MS2 gives NaTl-type LiIn an atomic volume of 19.6 A^3/atom. When it is measured, the volume is 19.53 Å³/atom (diffraction).

DFT-LDA predicts that rock-salt SmS (4f electrons treated as valence) has an atomic volume of 22.3 A^3/atom. Experimentally, it has a volume of 23.15 Å³/atom (diffraction).

r²SCANh predicts that D023 HfAl3 has an atomic volume of 16.8 A^3/atom.

r²SCAN, at 300 K with vibrations predicts that hexagonal Be in P63/mmc has an atomic volume of 8.1 A^3/atom. When it is measured, the volume is 8.11 Å³/atom (diffraction).

r²SCAN+D3 gives tetragonal Hf2Au in I4/mmm an atomic volume of 20.0 A^3/atom. Experimentally, it has a volume of 20.19 Å³/atom (diffraction).

GGA-PBE gives perite (PbBiO2Cl) an atomic volume of 20.6 A^3/atom. When PbBiO2Cl (Cmcm) is measured, the volume is 19.49 Å³/atom (diffraction).

GGA-PBE predicts that monoclinic MoO2 in P21/c has an atomic volume of 11.2 A^3/atom. Experimentally, MoO2 (P21/c) has a volume of 10.96 Å³/atom (diffraction).

rVV10 gives TmPt2 in Fd-3m an atomic volume of 19.2 A^3/atom. Experimentally, it has a volume of 17.97 Å³/atom (diffraction).